Computed values

Compound	Space group	Case	Functional	Remark	Highest Γ-point phonon frequency [cm-1]	observed
magnesium scandium oxide MgSc<sub>2</sub>O	R-3m	-	DFT (r2SCAN)	without LO-TO splitting	424	-
tantalum disulfide	R-3m	-	optPBE-vdW	without LO-TO splitting	363	TaS2 (2H, P63/mmc): highest zone-centre phonon 400 cm⁻¹ (Raman spectroscopy)
cadmium zinc telluride CdZn<sub>2</sub>Te<sub>3</sub>	Cc	-	DFT (PBEsol)	without LO-TO splitting	183	-
magnesium molybdenum oxide MgMo<sub>2</sub>O<sub>4</sub>	Fd-3m	-	PET-MAD-S 1.6 (machine-learned potential)	without LO-TO splitting	700	-
fluorite-type lutetium dihydride	Fm-3m	-	HISS	without LO-TO splitting	1247	highest zone-centre phonon 1200 cm⁻¹ (powder, Raman spectroscopy)
indium aluminum gallium selenide In<sub>2</sub>AlGaSe<sub>4</sub>	P1	+0.8% equibiaxial strain in (001)	DFT (PBEsol)	without LO-TO splitting	368	-
Hg<sub>2</sub>Mg<sub>2</sub>Se<sub>3</sub>Te	R3m	+2% (11-20) biaxial strain, out-of-plane dimension fixed	DFT (PBEsol)	without LO-TO splitting	286	-
PtTiSSe<sub>3</sub>	Pm	-0.75% equibiaxial strain in (100)	rVV10	without LO-TO splitting	399	-
intermetallic NbRu<sub>2</sub>Ga	Fm-3m	with the lattice vectors of VRu<sub>2</sub>Ga	DFT (LDA)	without LO-TO splitting	283	-
intermetallic In<sub>7</sub>Sn<sub>2</sub>	P-31m	-	DFT (PBEsol)	without LO-TO splitting	106	-
intermetallic SrMgZnGa<sub>2</sub>	I-4m2	+1.5% (110) biaxial strain, out-of-plane dimension fixed	HISS	without LO-TO splitting	231	-
SnCsCl<sub>2</sub>Br	Cm	-	hybrid DFT (HSE06)	without LO-TO splitting	176	-
AlTi<sub>2</sub>N MAX phase	-	uniaxial [1-100] strain of +1%	DFT (r2SCAN)	without LO-TO splitting	601	-
gallium arsenate	Cmmm	with the lattice vectors of AlAsO<sub>4</sub>	DFT (r2SCAN)	without LO-TO splitting	912	-
intermetallic Mo<sub>2</sub>W<sub>5</sub>	R-3m	with the lattice vectors of Ta<sub>2</sub>W<sub>5</sub>	DFT (PBEsol)	without LO-TO splitting	221	-
Sc3SbSe2	Immm	at 0.5 GPa	PET-OMat-S (machine-learned potential)	without LO-TO splitting	266	-